Simulation summary

LiRuIn2 in Fm-3m / r2SCAN / G: 45 GPa / tensile modulus: 119 GPa
Tm2MgS4 in Fd-3m / PBE / G: 26 GPa / tensile modulus: 69 GPa
Ba₂ZnBi₂ in No. 72 / r2SCAN+rVV10 / G: 18 GPa / tensile modulus: 45 GPa
BaLaTi2O6 in Fm-3m / PBE / G: 95.7 GPa / tensile modulus: 243 GPa
AlSb / r2SCAN+rVV10 / G: 32 GPa / tensile modulus: 82 GPa; vs measured: shear modulus = 31.9 GPa, Young's modulus = 79.4 GPa (zincblende, isotropic polycrystal average)
CsNaGeF₆ in No. 216 / r2SCAN / G: 11 GPa / tensile modulus: 29 GPa
TlAuS2 in P21/c / r2SCAN+rVV10 / G: 8.5 GPa / tensile modulus: 23.5 GPa
rock-salt ZrN in No. 225 / r2SCAN / G: 157 GPa / tensile modulus: 392 GPa; vs measured: shear modulus = 159 GPa (NaCl type), Young's modulus = 340 GPa (sound velocity)
WMoC in No. 157 / r2SCAN / G: 164 GPa / tensile modulus: 422 GPa
MgInBr₃ in No. 62 / r2SCAN+rVV10 / G: 12 GPa / tensile modulus: 30 GPa
LuGa in No. 63 / r2SCAN / G: 54 GPa / tensile modulus: 132 GPa
ReRuSiP in No. 4 / r2SCAN / G: 88 GPa / tensile modulus: 232 GPa
TiV2S3 in P63/mmc / PBE / G: 109 GPa / tensile modulus: 254 GPa
Ni2P in P-62m / r2SCAN / G: 42 GPa / tensile modulus: 119 GPa
Co₃Ni₂Be₅ in No. 123, spin polarisation off / r2SCAN / G: 138 GPa / tensile modulus: 338 GPa
HfTaCo in No. 70 / PBE / G: 44.4 GPa / tensile modulus: 123 GPa
CePtSn in No. 62 / r2SCAN / G: 40 GPa / tensile modulus: 105 GPa
GdRuPH in P4/nmm / r2SCAN / G: 81 GPa / tensile modulus: 197 GPa
BaTa₂Se₄ in No. 35 / r2SCAN+rVV10 / G: 36 GPa / tensile modulus: 92 GPa
VIr₈ in No. 139 / PBE / G: 209 GPa / tensile modulus: 519 GPa
trirutile Li₂GeF₆ / r2SCAN+rVV10 / G: 36 GPa / tensile modulus: 91 GPa
MgPd₂Bi in No. 225 / PBE / G: 22 GPa / tensile modulus: 62 GPa
AlTaO₄ in No. 109 / r2SCAN / G: 129 GPa / tensile modulus: 328 GPa
RbCuHfTe₃ in No. 11 / r2SCAN+rVV10 / G: 10 GPa / tensile modulus: 26 GPa